First-principles data

Within GFN1-xTB (tight binding), C₂N₅Ti₇ (C2/m) (C2/m chemical order, 48% hetero-pairs) is found to have an energy per atom referenced to the C2/m-ordered phase with 52% unlike pairs of 1.954 meV per atom.
Within PBE, a sheet of Re₂SSe₃ (biaxial in-plane strain ε = +1.5%) (remark: doubtful) is found to have an electron affinity of 3.99 eV.
CrF₅Zn (C2/c) was studied in PBE+U, where its magnetization M equals 0.00 μB per atom.
Within HSE06, Ca₂O₆TiZr (Fm3̄m) is found to have a calculated minimum direct band gap of 4.021 eV.
B₂V₃ (P4/mbm) ([001]–[100] shear strain: +4.5%) was studied in r2SCAN, where its mean distance to the closest neighbouring atom equals 2.065 Å, its shortest B–neighbor distance in the first coordination shell equals 1.786 Å and its first-shell B bond distance (max.) equals 1.786 Å.
Within LDA, C₂GeSi₃ (P3m1) (under an applied pressure of 2 GPa) (remark: doubtful: the average over energy may be far from the value at the Fermi level itself, and can even change the other way) is found to have a DOS near E_F (about ±0.4 eV) of 0.218 states/eV per atom.
Within PBEsol, CuNbO3 (R-3c) (at 6 GPa) is found to have an average volume per atom of 10.6 A^3/atom. Experiment gives CuNbO3 (C2/m) at ambient pressure a volume of 13.54 Å³/atom (diffraction).
Within PBE, MoS₂Te₂W (P6̄m2) (biaxially strained by +0.8% in the (101̄0) plane) is found to have a calculated E_g of 0.00 eV.